Simulation summary

Compound, Symmetry, Case, Theory, Result, experimental value
triclinic InLiNa2Br2Cl4, #1, -, DFT (r2SCAN), lattice constant a 6.714 Å; lattice constant b 6.732 Å; lattice constant c 7.681 Å; density 2.937 g/cm³; mean distance to the nearest neighbour 2.596 Å, -
orthorhombic Al2ZnW, #69, -, DFT (r2SCAN), lattice constant a 5.322 Å; lattice constant b 5.323 Å; lattice constant c 8.237 Å; density 8.629 g/cm³; mean distance to the nearest neighbour 2.661 Å; mean distance from Zn to its 12 nearest neighbours 2.747 Å, -
tetragonal Au4AgBa2Sb3, #115, -, DFT (r2SCAN), lattice constant a 4.850 Å; lattice constant c 11.07 Å; density 9.794 g/cm³; mean distance to the nearest neighbour 2.935 Å, -
CaPtN, P42/mmc, +4.5% biaxial strain in the (110) plane, DFT (r2SCAN), lattice constant a 3.788 Å; lattice constant c 7.370 Å; density 7.857 g/cm³; mean distance to the nearest neighbour 2.143 Å; shortest distance from N to its first shell of neighbours 1.894 Å; longest distance from N to its first shell of neighbours 1.894 Å, -
orthorhombic LuAt3, #63, -, r2SCAN+D3(BJ), lattice constant a 4.024 Å; lattice constant b 14.24 Å; lattice constant c 11.77 Å; density 7.924 g/cm³; mean distance to the nearest neighbour 3.098 Å; mean distance from Lu to its 6 nearest neighbours 3.099 Å, -
rhombohedral barium manganate(V), #166, -, hybrid DFT (HSE06), lattice constant a 5.731 Å; lattice constant c 21.38 Å; density 5.324 g/cm³; mean distance to the nearest neighbour 1.901 Å; mean distance from Ba to its 6 nearest neighbours 2.811 Å, "a = 5.711, c = 21.444 Å (rhombohedral (hexagonal setting), powder, 300 K, hexagonal setting, diffraction), density 5.25 g/cm³"
monoclinic AlCa2F8, #12, -, DFT (r2SCAN), lattice constant a 9.399 Å; lattice constant b 7.030 Å; lattice constant c 4.512 Å; density 3.100 g/cm³; mean distance to the nearest neighbour 1.978 Å; β of the conventional cell 111.4 °, -
SnGe2Si5, P3m1, -, DFT (r2SCAN), lattice constant a 3.958 Å; lattice constant c 13.17 Å; density 3.757 g/cm³; mean distance to the nearest neighbour 2.406 Å, -
rhombohedral Cu2NiBa, #160, -, DFT (r2SCAN), lattice constant a 4.196 Å; lattice constant c 16.14 Å; density 6.539 g/cm³; mean distance to the nearest neighbour 2.557 Å, -
β-Ni4Mo, -, "biaxial ε∥ = -3%, (001) plane", DFT (r2SCAN), lattice constant a 5.501 Å; lattice constant c 3.656 Å; density 9.928 g/cm³; mean distance to the nearest neighbour 2.444 Å; shortest distance from Mo to its first shell of neighbours 2.465 Å; longest distance from Mo to its first shell of neighbours 2.526 Å, "unstrained Ni4Mo (D1a, I4/m): a = 5.73, c = 3.57 Å"
hexagonal Rh2Ta, #194, -, DFT (r2SCAN), lattice constant a 4.392 Å; lattice constant c 5.424 Å; density 14.18 g/cm³; mean distance to the nearest neighbour 2.594 Å, -
monoclinic Mg3RbCsSiAs4, #3, -, DFT (r2SCAN), lattice constant a 6.122 Å; lattice constant b 6.115 Å; lattice constant c 8.011 Å; density 3.678 g/cm³; mean distance to the nearest neighbour 2.757 Å; β of the conventional cell 111.3 °, -
orthorhombic TiLi2Cs2Te4, #21, -, DFT (r2SCAN), lattice constant a 6.714 Å; lattice constant b 14.97 Å; lattice constant c 6.685 Å; density 4.143 g/cm³; mean distance to the nearest neighbour 2.949 Å, -
tetragonal Pt3YP, #99, -, DFT (r2SCAN), lattice constant a 3.977 Å; lattice constant c 5.485 Å; density 13.50 g/cm³; mean distance to the nearest neighbour 2.428 Å; shortest distance from Pt to its first shell of neighbours 2.232 Å; longest distance from Pt to its first shell of neighbours 2.365 Å, -
tetragonal WFr2OCl5, #107, at 4 GPa, DFT (r2SCAN), lattice constant a 6.780 Å; lattice constant c 10.18 Å; density 5.841 g/cm³; mean distance to the nearest neighbour 2.473 Å; shortest distance from Fr to its first shell of neighbours 3.397 Å; longest distance from Fr to its first shell of neighbours 3.501 Å, -
alpha-zinc orthovanadate, -, -, hybrid DFT (HSE06), lattice constant a 6.102 Å; lattice constant b 11.55 Å; lattice constant c 8.255 Å; density 4.864 g/cm³; mean distance to the nearest neighbour 1.778 Å; mean distance from Zn to its 6 nearest neighbours 2.114 Å, "a = 6.088, b = 11.489, c = 8.28 Å (single crystal, single-crystal X-ray diffraction, on the paper's own axes), density 5000 kg/m³"
stannite CZTSe, -, -0.8% [110] uniaxial strain, DFT (PBEsol), lattice constant a 5.639 Å; lattice constant c 11.37 Å; density 5.763 g/cm³; mean distance to the nearest neighbour 2.415 Å; shortest distance from Sn to its first shell of neighbours 2.589 Å; longest distance from Sn to its first shell of neighbours 2.593 Å, "unstrained Cu2ZnSnSe4 (stannite, I-42m): a = 5.688, c = 11.341 Å (300 K), density 5.67 g/cm³ (298 K)"
trigonal SnLiCsCl6, #149, -, hybrid DFT (HSE06), lattice constant a 6.609 Å; lattice constant c 7.817 Å; density 2.647 g/cm³; mean distance to the nearest neighbour 2.582 Å; mean distance from Cl to its 2 nearest neighbours 2.522 Å, -
trigonal Pt3Se4Te2, #156, +1.6% [11-20] uniaxial strain, r2SCAN+D3(BJ), lattice constant a 3.852 Å; lattice constant c 15.21 Å; density 9.726 g/cm³; mean distance to the nearest neighbour 2.570 Å; shortest distance from Se to its first shell of neighbours 2.536 Å; longest distance from Se to its first shell of neighbours 2.579 Å, -
trigonal Zn2BeSeS2, #156, -, hybrid DFT (HSE06), lattice constant a 6.524 Å; lattice constant b 3.767 Å; lattice constant c 9.314 Å; density 4.104 g/cm³; mean distance to the nearest neighbour 2.277 Å; mean distance from S to its 4 nearest neighbours 2.304 Å, -
cubic AlAuScLi, #216, -, DFT (r2SCAN), lattice constant a 6.401 Å; density 6.986 g/cm³; mean distance to the nearest neighbour 2.772 Å, -
tetragonal Al6As5Sb, #115, -, DFT (r2SCAN), lattice constant a 4.075 Å; lattice constant c 17.27 Å; density 3.811 g/cm³; mean distance to the nearest neighbour 2.484 Å, -
cubic ruthenium ditelluride, #205, -, DFT (r2SCAN), lattice constant a 6.440 Å; density 8.861 g/cm³; mean distance to the nearest neighbour 2.667 Å; shortest distance from Te to its first shell of neighbours 2.667 Å; longest distance from Te to its first shell of neighbours 2.826 Å, "a = 6.36 Å (C2 (pyrite type)), density 9.066 g/cm³ (pyrite)"
γ-nickel(II) orthosilicate, -, -, hybrid DFT (HSE06), lattice constant a 8.047 Å; density 5.341 g/cm³; mean distance to the nearest neighbour 1.771 Å; mean distance from Si to its 4 nearest neighbours 1.655 Å, "a = 8.044 Å (spinel, single crystal, single-crystal X-ray diffraction), density 5.351 g/cm³ (spinel, single crystal, 298 K)"
MgHg2Se2Te, Imm2, -, DFT (PBEsol), lattice constant a 4.409 Å; lattice constant b 13.16 Å; lattice constant c 6.189 Å; density 6.574 g/cm³; mean distance to the nearest neighbour 2.636 Å, -
monoclinic GaCaH5, #4, "biaxial ε∥ = +2%, (001) plane", DFT (r2SCAN), lattice constant a 4.705 Å; lattice constant b 4.070 Å; lattice constant c 7.921 Å; density 2.515 g/cm³; mean distance to the nearest neighbour 1.809 Å; shortest distance from H to its first shell of neighbours 1.560 Å, -
monoclinic Bi3SbS3Te3, #6, -, r2SCAN+D3(BJ), lattice constant a 7.205 Å; lattice constant b 4.157 Å; lattice constant c 10.32 Å; density 6.785 g/cm³; mean distance to the nearest neighbour 2.896 Å; β of the conventional cell 103.6 °, -
BaLa3, P4/mmm, -, DFT (r2SCAN), lattice constant a 3.838 Å; lattice constant c 11.34 Å; density 5.506 g/cm³; mean distance to the nearest neighbour 3.689 Å, -
rhombohedral NiBa3O4, #167, -, hybrid DFT (HSE06), lattice constant a 7.835 Å; lattice constant c 16.64 Å; density 6.021 g/cm³; mean distance to the nearest neighbour 2.279 Å; mean distance from Ba to its 7 nearest neighbours 2.802 Å, -
monoclinic NiCoIr2, #12, +1.5% [100] uniaxial strain, DFT (r2SCAN), lattice constant a 8.651 Å; lattice constant b 2.643 Å; lattice constant c 4.598 Å; density 16.14 g/cm³; mean distance to the nearest neighbour 2.605 Å; shortest distance from Ir to its first shell of neighbours 2.601 Å, -
rhombohedral cesium lead tribromide, #167, "biaxial ε∥ = -3%, (0001) plane", hybrid DFT (HSE06), lattice constant a 8.202 Å; lattice constant c 21.02 Å; density 4.716 g/cm³; mean distance to the nearest neighbour 3.113 Å; shortest distance from Pb to its first shell of neighbours 2.982 Å; longest distance from Pb to its first shell of neighbours 2.982 Å, "unstrained CsPbBr3 (orthorhombic, Pnma): density 4.86 g/cm³"
triclinic VCsSSe2, #2, -, DFT (r2SCAN), lattice constant a 6.077 Å; lattice constant b 7.521 Å; lattice constant c 7.996 Å; density 4.134 g/cm³; mean distance to the nearest neighbour 2.537 Å; mean distance from S to its 2 nearest neighbours 2.250 Å, -